DFT results

Within time-dependent r2SCAN, NiP$_4$Si$_3$ [I$\bar{4}$2m] is found to have a main EELS peak energy (TDDFT) of 19.3 eV.
Sc$_2$Si$_4$Tc$_3$ [P2$_1$/c] was studied in r2SCAN, where its heat of formation equals -0.8 eV per atom.
Within r2SCAN+rVV10, SrSc2O2 [I4/mmm] is found to have a photon-energy span of the hyperbolic band of 0.19 eV, a chroma C* of 10, a L* colour parameter of 57, a CIELAB red–green component of 7, a CIE 1976 colour parameter b* of 7 and a lowest plasma energy ħω_p over all polarisations of 1.76 eV.
Within r2SCAN, Ac4GeSe3 [I4/mmm] is found to have an rms Fermi velocity of 6.81 10⁵ m/s, a ħω_p,a of 3.92 eV, a b-axis plasma energy ħω_p of 3.92 eV and an ω$_p$,c of 3.43 eV.
Within HSE06, baddeleyite-type NNbO [P2$_1$/c] is found to have a calculated band gap of 2.7 eV. Experiment gives NNbO (P21/c) a band gap of 2.1 eV (film).
Within HSE06, 1:2 ordered perovskite Ba$_3$MgO$_9$Ta$_2$ is found to have a calculated minimum direct energy gap of 5.11 eV, a calculated band-gap energy (incl. SOC) of 4.86 eV, a density of 7.64 g/cm³ and an energy relative to competing phases of -59 meV atom⁻¹. As measured, it has a density of 7.636 g/cm³ (1:2 ordered hexagonal perovskite, theoretical density from lattice parameters).
Al$_2$GaN$_3$ [Cm] was studied in HSE06, where its BTE-calculated a-axis lattice thermal conductivity κ$_L$ at T = 300 K at the HSE06 level equals 110.46 W/m·K, its b-axis lattice thermal conductivity at 300 K (HSE06, phonon BTE) equals 155.13 W/m·K, its phonon thermal conductivity along c at 300 K from Boltzmann transport calculations with the HSE06 hybrid functional equals 116.18 W/m·K, its Λ$_{50}$ at 300 K (phonon BTE, HSE06) equals 616.3 nm, its isotopically pure mean κ$_L$ at 300 K (HSE06, BTE) equals 134.64 W/m·K and its τ$_{4ph}$⁻¹/τ$_{tot}$⁻¹ for heat-carrying phonons at T = 300 K (HSE06, Boltzmann equation) equals 1.9 %.
Ba$_3$Nb$_4$O$_{15}$Ti [Pc] was studied in r2SCAN, where its bulk elastic modulus equals 125 GPa.
Cu$_3$PSe$_4$ [I$\bar{4}$2m] (temperature: 300) was studied in r2SCAN, where its lattice thermal conductivity along the most conductive direction at 300 K (BTE, r2SCAN) equals 3.41 W/m·K, its average lattice thermal conductivity κ$_L$ at 300 K without isotope scattering (Boltzmann transport equation, r2SCAN) equals 3.36 W/m·K, its four-phonon contribution to the total scattering rate of heat-carrying phonons at 300 K (BTE, r2SCAN) equals 15.9 %, its phonon mean free path at 50% cumulative lattice thermal conductivity at 300 K (BTE, r2SCAN) equals 99.0 nm, its r2SCAN phonon thermal conductivity in the a direction at 300 K from Boltzmann transport theory equals 3.41 W/m·K and its phonon thermal conductivity along b at 300 K from r²SCAN Boltzmann transport calculations equals 3.41 W/m·K.
Within AMSET without the carriers' screening of phonons (r2SCAN's bands fitted to HSE06's, with spin-orbit coupling), Zn2InGaO5 [P63/mmc] is found to have a POP share of the total electron scattering rate at 600 K (pure crystal) of 99 %, a best-to-worst-axis S²σ ratio at 600 K from AMSET, at the electron concentration that maximizes the best-axis S²σ of 1.1, a maximum n-type power factor along the best axis at 600 K (AMSET) of 2.6 μW/(cm K²), an electron conductivity σ$_n$ at 600 K (10¹⁹ electrons/cm³, AMSET) of 49 S/cm and an AMSET-calculated mobility at 600 K for an electron concentration of 10¹⁹ cm⁻³ of 31 cm²/Vs.
Within Boltzmann equation in r2SCAN+rVV10, La$_4$Te$_7$ [P$\bar{4}$2m] is found to have an off-diagonal fraction κ$_{OD}$/κ$_L$ at 300 K (BTE, r2SCAN) of 5.79 % and a r2SCAN Boltzmann-equation mean phonon linewidth relative to frequency at 300 K of 0.91 %.
Within derived from AMSET without the carriers' screening of phonons (r2SCAN's bands fitted to HSE06's, with spin-orbit coupling), and from the phonons' Boltzmann equation (r2SCAN), Mg2Cd3TeS4 [Cmc21] (temperature: 300) is found to have a figure of merit zT at 900 K and optimal electron doping, with κ$_l$ scaled from its 300 K value of 0.294.
Zn3Ta2O8 [C2/c] was studied in r2SCAN, where its heat of formation equals -2.4 eV per atom.
Within r2SCAN, Li3Ca2SbO6 [C2/m] is found to have a heat of formation of -2.4 eV per atom.
Nb$_2$O$_8$ZnZr [P2] was studied in r2SCAN+rVV10, where its shear modulus μ equals 54 GPa and its Young's modulus equals 146 GPa.
Within r2SCAN, rock-salt NZr is found to have an rms Fermi velocity of 10.59 10⁵ m/s.
Within HSE06 with spin-orbit coupling where it matters, over all directions, Ag$_2$BaS$_4$Si [I222] is found to have an electron effective mass m* of 0.29 m_e.
MnSb$_2$ [I4/mcm] was studied in r2SCAN, where its net magnetic moment μ equals 0.0 μB per atom.
Within r2SCAN, a (010)-oriented surface of Ag$_3$LiMg [P2$_1$/m] is found to have a WF of 4.0 eV.
Within Meep, on r2SCAN+U+rVV10 with the gap of HSE06, Ba2S3 [I41md] is found to have a wire-grid polarizer extinction ratio at 193 nm of 37.0 dB and a WGP transmission T (λ = 193 nm) of 20 %.
Within HSE06, As$_2$GeMg [I$\bar{4}$2d] (temperature: 300) is found to have a lattice thermal conductivity along the most conductive direction at 300 K from the Boltzmann transport equation with HSE06 of 17.16 W/m·K, an isotopically pure mean κ$_L$ at 300 K (HSE06, BTE) of 16.13 W/m·K, a τ$_{4ph}$⁻¹/τ$_{tot}$⁻¹ for heat-carrying phonons at T = 300 K (HSE06, Boltzmann equation) of 9.7 %, a Λ$_{50}$ at 300 K (phonon BTE, HSE06) of 176.2 nm, a BTE-calculated a-axis lattice thermal conductivity κ$_L$ at T = 300 K at the HSE06 level of 15.05 W/m·K and a b-axis lattice thermal conductivity at 300 K (HSE06, phonon BTE) of 15.05 W/m·K.
Within r2SCAN, C$_6$HfNb$_5$ [C2/m] is found to have a photon-energy span of the hyperbolic band of 0.00 eV, a chroma C* of 10, a L* colour parameter of 68, a CIELAB red–green component of 7, a CIE 1976 colour parameter b* of 7 and a lowest plasma energy ħω_p over all polarisations of 5.56 eV.
O$_5$Sc$_2$Ti [Cmc2$_1$] was studied in r2SCAN, where its r2SCAN phonon thermal conductivity in the a direction at 300 K from Boltzmann transport theory equals 9.60 W/m·K, its phonon thermal conductivity along b at 300 K from r²SCAN Boltzmann transport calculations equals 7.75 W/m·K, its c-axis κ$_{lat}$ at 300 K from first-principles Boltzmann transport (r²SCAN) equals 9.47 W/m·K, its phonon mean free path at 50% cumulative lattice thermal conductivity at 300 K (BTE, r2SCAN) equals 51.1 nm, its average lattice thermal conductivity κ$_L$ at 300 K without isotope scattering (Boltzmann transport equation, r2SCAN) equals 8.95 W/m·K and its four-phonon contribution to the total scattering rate of heat-carrying phonons at 300 K (BTE, r2SCAN) equals 7.5 %.
NbFeSi [Pnma] was studied in r2SCAN+rVV10, where its atomic volume equals 14 A^3/atom.
MgP$_2$Sn [I$\bar{4}$2d] was studied in AMSET without the carriers' screening of phonons (r2SCAN's bands fitted to HSE06's, with spin-orbit coupling), where its polar optical phonon (POP) fraction of intrinsic hole scattering at 900 K equals 86 %, its best-to-worst-axis S²σ ratio at 900 K from AMSET, at the hole concentration that maximises the best-axis S²σ equals 1.1, its doping-optimised p-type AMSET power factor along the most favourable axis at 900 K equals 33.1 μW/(cm K²), its AMSET-predicted p-type electrical conductivity at a carrier density of 10¹⁹ cm⁻³ and T = 900 K equals 22 S/cm and its hole mobility at p = 10¹⁹ cm⁻³ and 900 K (AMSET) equals 14 cm²/Vs.
Within r2SCAN+rVV10, GeNa$_2$S$_3$ [P2$_1$/c] is found to have a density of 2.61 g/cm³, an energy relative to competing phases of -10 meV atom⁻¹ and a cohesive energy per atom of 3.59 eV per atom. Measurements on it find a density of 2.6 g/cm³ (monoclinic, calculated from lattice parameters, X-ray).
A (110)-oriented surface of ordered Ge$_{0.1875}$Si$_{0.8125}$ [P1] was studied in r2SCAN (remark: may be polar), where its surface energy σ equals 1.6 J/m^2.
Within r2SCAN, W3Al8 [C2/m] (no spin) is found to have a density of 7.65 g/cm³, a cohesive energy per atom of 4.88 eV per atom and a density of states at the Fermi level of 0.37 per eV per atom.
Within r2SCAN+rVV10, Bi$_2$O$_2$Te [I4/mmm] is found to have a shear modulus μ of 39 GPa and a Young's modulus of 102 GPa.
Within r2SCAN, Ca$_2$In$_3$Pd$_4$ [Cmce] is found to have an atomic volume of 21 A^3/atom.
Within r2SCAN+rVV10, CrIS [Pmmn] is found to have a bulk elastic modulus of 31 GPa.
Within phonons alone in r2SCAN, at 300 K, ZrGe [Cmcm] (spin-orbit: if heavy) is found to have a resistivity due to phonon scattering at 300 K, calculated with the r2SCAN functional and any correction for spin-orbit interaction of 25.82 μΩ·cm and a r2SCAN electron mean free path at 300 K, including any spin-orbit correction of 10.5 nm.